[PBE] Ni: elastic constant C12 = 156.7 GPa, elastic constant C44 = 129.5 GPa, largest spin moment on one atom = 0.669 μB, Poisson's ratio (Hill average) = 0.292, longitudinal speed of sound in a polycrystal = 5.999 km/s, transverse speed of sound in a polycrystal = 3.250 km/s; vs measured: C12 = 151 GPa, C44 = 124.2 GPa (fcc), ordered moment = 0.6 μB (fcc, for Ni, 0 K, neutron diffraction), Poisson's ratio = 0.31 (fcc), longitudinal speed of sound = 5.6 km/s (isotropic), transverse speed of sound = 3 km/s (approximate)
[LDA] bcc Fe (Im-3m): elastic constant C12 = 206.2 GPa, elastic constant C44 = 150.3 GPa, largest spin moment on one atom = 2.048 μB; vs measured: C12 = 141 GPa (α, bcc, single crystal, 298 K), C44 = 118 GPa (single crystal, 300 K), ordered moment = 2.2 μB (for Fe, by neutron scattering)
[PBEsol] fcc Co: elastic constant C12 = 199.4 GPa, elastic constant C44 = 169.2 GPa, largest spin moment on one atom = 1.669 μB; vs measured: C12 = 160 GPa (298 K), C44 = 92 GPa (298 K); Co (cubic close-packed (fcc), nanocrystalline, Fm-3m): ordered moment = 1.8 μB (film, 21.6 nm, for Co, 300 K, SQUID magnetometry)